Cd5Hg3Se6Te2 (space group R3m)
functional: MS-PBEl
calculated energy gap: 0.00 eV

orthorhombic Pt6MnIn5 (space group Immm)
functional: r²SCAN
magnetic moment: 0.38 μB/atom

BaMgAg2P2O8 (space group P-3)
functional: LDA
remark: doubtful: it includes the strain energy of another functional's geometry
E_form: -2.39 eV per atom

Heusler GaNi2Fe, spins parallel
functional: mTASK
magnetic moment: 1.00 μB/atom
expt.: GaNi2Fe (orthorhombic martensite): saturation moment per atom = 0.792 μB (5 K)

tetragonal FeUAs2 (space group P4/nmm)
functional: LDA
magnetic moment: 0.00 μB/atom

trigonal FeRuSrO6 (space group P-31c)
functional: HLE16
largest atomic spin magnetic moment: 2.866 Bohr magnetons

orthorhombic Ga2BN3 (space group Imm2), at 5 GPa
functional: DD-RSH-CAM
calculated energy gap: 4.77 eV

trigonal Zn4CdMgSe6 (space group P3m1)
functional: r²SCAN
orientationally averaged effective hole mass (harmonic average): 0.443 m₀

trigonal Ga2Co2Ge (space group P-3m1), -1% biaxial strain in the (0001) plane
functional: N12
volume per atom: 13.0 Å³ per atom

tetragonal AlGa2InAs4 (space group P-42m)
functional: r²SCAN
stiffness matrix element C33: 107.6 GPa
stiffness matrix element C44: 51.90 GPa
Poisson's ratio (Voigt–Reuss–Hill average): 0.255
empirical-model Hv: 6.077 GPa
longitudinal sound speed in the polycrystalline material: 4.948 km s⁻¹
polycrystalline transverse sound velocity: 2.838 km s⁻¹

orthorhombic C6H10N2O4 (space group Ibam), at 4 GPa
functional: r²SCAN+D3(BJ)
m_e*: 2.92 m₀

orthorhombic Nb3W2Ta3 (space group Imm2), at 8 GPa
functional: r²SCAN
calculated energy gap: 0.00 eV

tetragonal Cr2N (space group I4_1/amd)
functional: LDA
volume per atom: 9.0 Å³ per atom
expt.: Cr2N (P-31m): volume = 9.97 Å³/atom (diffraction)

cubic Al4MgLa (space group F-43m)
functional: r²SCAN
remark: without LO-TO splitting
maximum zone-center phonon frequency (no LO-TO splitting): 359 cm⁻¹

monoclinic NbTaLa2O8 (space group C2), +0.8% biaxial strain in the (100) plane
functional: evGW0@r²SCAN
calculated minimum direct band gap: 6.163 eV

cubic ZnCr (space group Pm-3m)
functional: PBEsol+DMFT
calculated energy gap: 0.00 eV